wurtzite-type CoO(0001) surface with a bridging OH coverage of 5.7 nm⁻² (model of the native oxide of Co), reaction Mo(NMe2)4 → Mo(NMe2)3* + NMe2* (with further changes of bonds; Mo(NMe2)4 = tetrakis(dimethylamido)molybdenum), surface cell area 1.40 nm² | rev-vdW-DF2//r2SCAN+rVV10 (remark: r2SCAN+rVV10 missed its lab check on barriers; an electron probably moves on adsorption; includes a rearrangement of the surface; its electronic state is in doubt; this method nearly closes the oxide's gap) | activation energy from the adsorbed state: 0.57 eV
gaseous [V(OMe)4]2 | r2SCAN-D4//PBE0-D3(BJ) (remark: a ground state's spin is unsure) | E(BS singlet) − E(triplet): 0.5 kJ mol⁻¹
hexagonal Os [P63/mmc], free-standing 0.71 nm thick (10-10) film, 6 atomic layers thick, both Os surface layers 0.79 Å above the subsurface layer as cut, current in the [1-210] direction at 300 K | RPBE on rescaled r2SCAN geometries (remark: not checked against measurements; functionals differ widely on its moments) | G_ball/W: 15.8 G₀/nm | Sharvin conductance per unit area: 1.71 ×10¹⁵ S/m² | ratio of ballistic conductance per cross-sectional area to that of the bulk: 1.46 | conductivity ratio σ/σ_bulk assuming equal, constant relaxation times: 0.947
SiO2(101) (α-cristobalite, 4.9 NH2 nm⁻²), C atom (in C9H24HfN3; bonded to 2 H, N and C; one of 3 alike) of the adsorbed product of the step N-H* + Hf(NEtMe)4 → N-Hf(NEtMe)3* + HNEtMe, adsorbed at a surface density of 0.61 × 10¹⁴ per cm² | HSE06 ΔSCF on r2SCAN+rVV10 geometries (remark: its lab check passed, but had no case like this; one of several forms of this termination; the surface is metastable, as it has a lower form; the product may have lower forms) | C 1s XPS peak position on a binding-energy scale zeroed at the adsorbate-free surface's vacuum level and calibrated with one measured line: 289.87 eV
isolated Cu adatom on Co(0001) with 25% Si in the top layer | r2SCAN+rVV10 (remark: not checked against measurements; the added element's arrangement is assumed) | hopping barrier along the easiest diffusion direction: 0.144 eV
melt-quenched amorphous InGaZnO4 (quench rate 3 K/ps), O vacancy holding one H (charge 0; as H on metal; the missing O was bonded to 2 In, 1 Ga and 1 Zn; nearest metals Zn at 1.9 Å, Ga at 1.9 Å, In at 2.0 Å, In at 2.4 Å and Zn at 3.2 Å) | LAK on r2SCAN geometries (remark: not checked against measurements; a learned potential made the glass; it may ionize in a larger cell; this form is never the stable one in HSE06) | root-mean-square width of the entire electron spin resonance spectrum arising from indium, gallium and hydrogen hyperfine interactions: 157.8 mT | standard deviation of the full EPR spectrum due to In, Ga and H hyperfine splittings excluding the largest-contributing nucleus: 55.0 mT | fractional spin participation ratio in a supercell of approximately 170 atoms: 0.049
Ru(0001)-(2×2) with 0.25 ML of O in hcp sites, C atom (in C9H9O3Ru; bonded to 2 H and C, and to Ru of the surface) of the adsorbed product of the step Ru(dmbd)(CO)3 → C9H9O3Ru* + H* (Ru(dmbd)(CO)3 dissociates at a C-H bond of one of the diene's methyls; dmbd = 2,3-dimethylbutadiene), adsorbed at a surface density of 0.99 × 10¹⁴ per cm² | RPBE ΔSCF on r2SCAN+rVV10 geometries (remark: its lab check passed, but had no case like this; the product may have lower forms) | Fermi-referenced C 1s XPS binding energy calibrated to a single measured peak: 283.18 eV
amorphous In-Ga-Zn-O (In:Ga:Zn = 1:1:4), O vacancy (charge +1; the missing O was bonded to 1 In, 1 Ga and 1 Zn; nearest metals In at 1.9 Å, Zn at 2.2 Å, Ga at 2.8 Å, Zn at 3.1 Å and Zn at 3.3 Å) | HSE06 (remark: not checked against measurements; a learned potential made the glass; it may ionize in a larger cell) | energy relative to the average of the two neighboring charge states (positive if this form is never stable): 0.34 eV
indium zinc oxide (amorphous, 1 In per 3 Zn), O atom (bonded to 1 In and 3 Zn; 3.13 Å from the defect) at an O vacancy (charge 0; the missing O was bonded to 2 In and 2 Zn; nearest metals Zn at 1.6 Å, Zn at 1.8 Å, In at 1.9 Å, In at 2.8 Å and Zn at 2.9 Å) | r2SCAN (remark: such values missed their lab check; a learned potential made the glass) | ¹⁷O QCC (C_Q): 3.55 MHz | asymmetry η_Q of the quadrupole coupling tensor: 0.08
clean (110) surface of GaAs, reaction Ga(CH3)3(g) → Ga(CH3)2* + CH3* (dissociative adsorption; Ga(CH3)2 goes to the As atom and CH3 to the Ga atom) at two top atoms that surface each other across a trough (bare Ga and bare As), 1.35 nm² supercell | rev-vdW-DF2//r2SCAN+rVV10 (remark: not checked against measurements) | ΔE_rxn from the separated reactants to the product: -0.87 eV
aqueous Sn-O scission with NH3 as the etching species (Sn(OH)3-OSn(OH)3 cluster for SnO2), 3 additional explicit water molecules, 1 M etchant, pathway in which the metal first binds the incoming group | ωB97M-V/SMD//B3LYP-D4 (remark: this method missed its lab check; includes the metal's uptake of water; the metal may hold too few waters; forms with a further bridge, which can be much lower, were left out) | reactant-complex free energy at 25 °C, referenced to the free reactants: -95.4 kJ mol⁻¹ | ΔG‡(TS1) vs. separated reactants (Sn–N formation, 25 °C): -55.8 kJ mol⁻¹ | Gibbs energy with respect to the infinitely separated reactants of the intermediate with the bond intact and a new group other than water coordinated to the metal at 25 °C: -124.7 kJ mol⁻¹ | Gibbs free energy of TS2 (Sn–O bond cleavage) relative to the separated reactants at 25 °C: -69.1 kJ mol⁻¹ | free energy of the product complex with respect to the isolated reactants at 25 °C: -73.1 kJ mol⁻¹
gaseous PMe2(OEt) | PBE0-D3(BJ) | d(P-C), centre to ligand: 1.828 Å | d(P-O), centre to ligand: 1.654 Å | intrinsic atomic orbital partial charge on the central phosphorus: 0.80 e | net atomic charge of the central phosphorus atom by Bader partitioning: 1.82 e
bare (010) surface of NiSi (space group Pnma, b < a and b < c), C atom (bonded to 3 H and N; one of 4 alike) of intact adsorbed SiH2(NMe2)2, adsorbed at a surface density of 0.89 × 10¹⁴ per cm² | r2SCAN on r2SCAN+rVV10 geometries (remark: the thin slab distorts; the surface is metastable, as it has a lower form) | atoms-in-molecules (AIM) charge on C in the ground state: 0.39 e | full span of initial-state C 1s XPS shifts within the set of like atoms (highest − lowest): 0.39 eV
monoclinic Ga2O3, As-on-Ga substitution, 1 × 10²⁰ charge-neutral defects per cm³ on octahedral gallium sites, a axis longest and b axis shortest | r2SCAN + T-matrix and Boltzmann transport (remark: this method missed its lab check) | lattice thermal conductivity along the a axis at 300 K: 12.9 W/m·K | κ_ph (∥ b, T = 300 K): 20.3 W/m·K | lattice thermal conductivity perpendicular to the ab plane at 300 K: 16.6 W/m·K
the aqueous conversion of [Ga(C10H12N2O8)]⁻ (distorted octahedral, singlet, ligand bound by 2 amine N and 4 carboxyl O) to [Ga(C10H12N2O8)(H2O)]⁻ (octahedral, singlet, ligand bound by 2 amine N and 3 carboxyl O), balanced by liquid water; ligand, in any protonation state: ethylenediaminetetraacetate | LC-ωPBE-D3(BJ)/SMD//B3LYP-D4 with no outer waters (remark: not checked against measurements) | ΔG⦵ at 25 °C: 28.9 kJ mol⁻¹
single Cu adatom at a B-type step on Cu(111) with Ni in every other edge site | transition-state theory on PBEsol with r2SCAN+rVV10's prefactor (remark: the same calculation in r2SCAN+rVV10 missed its lab check on barriers; the added element's arrangement is assumed) | hopping rate per path along the step edge, at its foot, at 25 °C: 130000 s⁻¹ | hopping rate per path along the step edge, at its foot, at 100 °C: 3.7e+06 s⁻¹ | hopping rate per path along the step edge, at its foot, at 250 °C: 1.7e+08 s⁻¹ | hopping rate per path along the step edge, at its foot, at 400 °C: 1.4e+09 s⁻¹
gaseous RuH⁻, triplet, anion of: ruthenium monohydride | ωB97X-D3(BJ) | Hirshfeld charge of the ruthenium atom: -0.77 e | Hirshfeld charge of the hydrogen atom: -0.23 e | Hirshfeld spin population on the Ru atom: 2.01 | Hirshfeld spin population on the H atom: -0.01
Ge in place of one Mo atom 4.6 Å below the Mo(100) surface | rev-vdW-DF2 | signed vertical distance of Ge above the clean slab's top atoms: -4.59 Å | Ge displacement from the ideal lattice site: 0.00 Å | r(Ge–nearest Mo): 2.74 Å | q_Bader(Ge): -0.46 e | Δr_max (host atoms): 0.06 Å
dissociative electron attachment to gas-phase CF3CHO yielding CF2CHO⁻ + F, parent molecule: trifluoroacetaldehyde | B2GP-PLYP-D3(BJ)//ωB97X-D3(BJ) (remark: not checked against measurements) | thermochemical threshold E_th(0 K): 3.07 eV
gas-phase ion-pair formation e⁻ + HfCl4(NCMe) → HfCl3(NCMe)⁺ + Cl⁻ + e⁻, NCMe: acetonitrile | ωB97M-V//ωB97X-D3(BJ) (remark: not checked against measurements) | thermochemical threshold E_th(0 K): 6.98 eV
monoclinic HfO2 [P21/c], N-N pair (N_O–N_O), charge +2, spin 1, on the O site with 3 Hf at a mean 2.08 Å and the O site with 3 Hf at a mean 2.08 Å, about C1 symmetry, nucleus: O with 4 Hf at 2.12 to 2.33 Å, 2.85 Å from the atom with the most spin | HSE06 | isotropic ¹⁷O hyperfine constant A_iso: -1.82 MHz | ¹⁷O anisotropic HFCC A_aniso (A∥ = A_iso + 2A_aniso): -1.14 MHz | oxygen-17 quadrupole coupling constant (QCC): -0.43 MHz | asymmetry of the EFG tensor: 0.35 | net spin within the atom's Voronoi cell: 0.016 electrons | site-projected net spin of p character (PAW sphere): 0.009 electrons
reaction AlCpCl* → Al(Cp)* + Cl* on Al-terminated Al3Ti(110) | rev-vdW-DF2 (remark: this method puts whole depositions too far uphill) | reaction energy at infinite separation of the adsorbed species: 0.28 eV
hydrogen interstitial (H_i) in a-In-Ga-Zn-O with In:Ga:Zn = 10:1:1, sample-averaged value | HSE06 (relaxed in HSE06) + transition-state theory with r2SCAN prefactors (remark: a learned potential made the glass; the activation energy is too high, to judge by measurements) | base-10 logarithm of the defect diffusivity in cm²/s at 100 °C in the +1 charge state: -20.2 | base-10 logarithm of the defect diffusivity in cm²/s at 200 °C in the +1 charge state: -16.2 | base-10 logarithm of the defect diffusivity in cm²/s at 300 °C in the +1 charge state: -13.5 | base-10 logarithm of the defect diffusivity in cm²/s at 400 °C in the +1 charge state: -11.6
pyrite-type PtP2 [Pa-3] | rev-vdW-DF2 | average volume per atom: 15.8 Å³/atom [observed: volume 15.40 Å³/atom (diffraction)]
hexagonal SrNi3Ge2 [P63/mmc], at the r2SCAN equilibrium geometry | PBEsol + Boltzmann transport with a constant mean free path (remark: not checked against measurements) | Δρ_⊥/ρ_0 (orbital, averaged over three axes, Bλ = 100 T·nm): 1.9 % | Δρ_⊥/ρ_0 (orbital, averaged over three axes, Bλ = 1000 T·nm): 41 % | longitudinal orbital magnetoresistance Δρ/ρ at Bℓ = 100 T nm, averaged over three axes: 0.87 % | longitudinal orbital magnetoresistance Δρ/ρ at Bℓ = 1000 T nm, averaged over three axes: 7.5 %
Si, Ge-Co pair (Ge_Si–Co_i), charge +1, spin 1, about C2v symmetry, nucleus: Co with 9 Si at 2.42 to 2.75 Å and 1 Ge at 2.77 Å, part of the defect and with the most spin | PBEsol on HSE06 geometries (remark: not checked against measurements) | ⁵⁹Co nuclear quadrupole coupling constant: 3.68 MHz
AlN, H in an interstitial position, charge +1, C3v symmetry, local vibrational mode: the only one, mainly a stretch of N-H | RPBE at r2SCAN's lattice | harmonic frequency: 3514 cm⁻¹
SiOCN glass (H atomic fraction 11%, model stoichiometry Si40O40N18C10H14), reaction Si-O + HF → Si-F + H-O of one molecule with one Si-O bond, at one 1.63 Å bond picked as typical, with the attacked Si bonded to 2 O, 1 N and 1 C, and the leaving O to 2 Si at an angle of 126° to the bond, with the molecule beside it, before it reacts | r2SCAN+rVV10 (remark: the glass is a bond-switching model) | Bader atomic charge Q of the attacked silicon centre: 3.05 e | AIM charge on the departing oxygen atom: -1.64 e | Bader charge on the F atom of the molecule: -0.81 e | Bader charge q(H) of the transferred atom: 0.75 e
orthorhombic Si2N2O [Cmc21], H in an interstitial position, charge 0, spin 1/2, about Cs symmetry, nucleus: H with 2 O at 2.34 to 2.44 Å and 2 N at 2.55 Å, part of the defect and with the most spin | HSE06 (remark: this charge is never the stable one) | weakest principal component of the ¹H hyperfine interaction: 1419 MHz | middle principal ¹H HFC value by magnitude: 1422 MHz | ¹H HFC A_zz (principal value of largest magnitude): 1423 MHz
beta-Si3N4 [P63/m], Ti on Si's site next to interstitial H, charge 0, Cs symmetry | HSE06 at r2SCAN's lattice | H–N bond length at the defect: 1.028 Å
cubic TiN [Fm-3m], fully relaxed (111)[-1-12] shear deformation | r2SCAN (remark: not checked against measurements; approximate; only a few wavevectors were tested) | σ_true at first loss of stability (by phonon softening): 26.4 GPa | critical engineering shear strain γ_c for the first lattice instability: 15.5 %
gaseous Ir(NMe2)2, name: bis(dimethylamido)iridium | ωB97M-V without VV10//ωB97X-D3(BJ) (remark: not checked against measurements) | orientationally averaged static electronic polarizability: 19.1 Å3